* karelianite (V2O3): CHGNet 0.3.0 (machine-learned potential) (remark: doubtful: it relaxed to a cell whose proportions differ from the given one's by over 8%) cell volume per atom 10.8 Å3/atom; vs experimental value: volume 9.91 Å³/atom (diffraction)
* PbCd5S5Te in No. 8: PBEsol cell volume per atom 27.1 Å3/atom
* intermetallic RhCo in No. 187: PBEsol bulk modulus B 243 GPa
* hafnium molybdenum sulfide HfMo2S6, two-dimensional crystal: PBEsol workfunction 5.52 eV
* ordered InP0.25As0.75 in No. 160, neutral arsenic vacancy (site 2 of 3), 32-atom cell, from the pure elements: PET-OMat-S (machine-learned potential) defect formation energy 2.11 eV
* gallium antimonide GaSb, (110) face, 4.4 Å film: PET-OMat-S (machine-learned potential) surface formation energy 0.38 J/m²
* Al4PAs2Sb in No. 160, neutral arsenic vacancy (site 2 of 2), 32-atom cell: MS2 (remark: doubtful) net spin magnetic moment per cell 0.332 Bohr magnetons, largest local spin magnetic moment μ_spin 0.028 Bohr magnetons
* intermetallic TiW(010) surface in No. 65, 9.0 Å film: PBEsol workfunction 4.76 eV
* AuI in P42/ncm, sheet, 3 layers: PBE+D3(BJ) electron affinity χ 3.43 eV
* NbPt2Al3 in Pmc21, Ga substituting for Pt (11-fold site), 1 in 8: PBE energy of substitution 0.82 eV
* 1T-TiS2, neutral titanium vacancy, under +3% of biaxial strain in the (0001) plane, 27-atom cell, S-rich: LDA defect formation energy 2.80 eV
* ordered Sc0.5Ga0.5N in No. 156: PBEsol calculated widest DOS gap near the Fermi level EF 2.153 eV, calculated gap between the highest occupied and lowest unoccupied levels 2.153 eV
* rock-salt ZrN in Fm-3m, (110) surface, 6.4 Å film: LDA (remark: doubtful: it includes the strain energy of another functional's geometry) surface formation energy 3.18 J/m²
* intermetallic CuAl3 in No. 12, silicon-for-aluminum substitution (next to 8 Al and 4 Cu), 1 in 27: RPBE DOS within ~0.4 eV of EF 0.335 states/eV per atom
* cobalt copper silicide CoCuSi2 in No. 26: PBEsol DOS within ~0.2 eV of EF 0.305 states/eV per atom
* ordered WS0.5Se1.5 in No. 26, two-dimensional crystal, 1 layer: optB88-vdW (remark: doubtful) ionization potential 5.61 eV
* rhodochrosite (MnCO3), neutral fluorine in an interstitial position, 40-atom cell: B3LYP calculated gap between the highest occupied and lowest unoccupied levels 2.945 eV, net spin magnetic moment per cell 3 Bohr magnetons, largest local spin magnetic moment μ_spin 4.277 Bohr magnetons
* GaAlO3 in P1, neutral Ga vacancy (4-fold site), 30-atom cell: PBEsol net spin magnetic moment per cell 3 Bohr magnetons, largest local spin magnetic moment μ_spin 0.608 Bohr magnetons
* silver indium bismuth oxide Ag3In2BiO6 in No. 12, (010) face, 5.1 Å film: vdW-DF-cx calculated minimum direct energy gap 1.157 eV
* intermetallic Fe2CuNi(110) surface in No. 123, 5.4 Å film: PET-OMat-S (machine-learned potential) surface formation energy 2.19 J/m²
* Si4CGe3 in No. 1, nitrogen-for-carbon substitution, 1 in 4: PBE (remark: doubtful: it includes the strain energy of another functional's geometry) energy of substitution -1.54 eV
* ordered Ge0.25Si0.75O2 in No. 10, neutral silicon vacancy (site 2 of 2), 48-atom cell: PBE (remark: doubtful: the moment doesn't fit the electron count, so bands are partly filled on this k-mesh) net spin magnetic moment per cell 2.666 Bohr magnetons, largest local spin magnetic moment μ_spin 0.288 Bohr magnetons
* strontium copper oxide SrCu2O2 in No. 70, silver-for-strontium substitution, 1 in 6: MACE-MPA-0 (machine-learned potential) energy of substitution 4.53 eV
* ordered ZnS0.5Se0.5 in No. 156, neutral sulfur vacancy (site 1 of 3), 48-atom cell, from the pure elements: PBEsol defect formation energy 3.66 eV
* hexagonal delafossite CuScO2: PET-OMAD-S (machine-learned potential) cell volume per atom 12.5 Å3/atom; vs experimental value: volume 12.74 Å³/atom (290 K, diffraction)
* strontium cadmium antimonide SrCd2Sb2, (11-20)-oriented film, about 9 Å thick, with As for the outermost Sb: HSE06 calculated electronic band gap 1.07 eV
* HfZrSiGeO8 in No. 119: RPBE (remark: doubtful: it includes the strain energy of another functional's geometry) formation enthalpy -2.66 eV atom⁻¹
* BaSrScTaO6 in No. 216: PBEsol unit cell dimension a 8.143 Å
* MgZnO2 in Cm, (010) surface, 6.6 Å film: optB88-vdW electron affinity χ 3.49 eV
* Cu, (001)-oriented film, about 11 Å thick, with Al for the outermost Cu: PBE workfunction 4.47 eV
* Al2CS in No. 160: HSEsol calculated minimum direct energy gap 2.604 eV
* fluorite-type PtAl2 in No. 225, neutral interstitial platinum, 48-atom cell: PBEsol DOS within ~0.4 eV of EF 0.352 states/eV per atom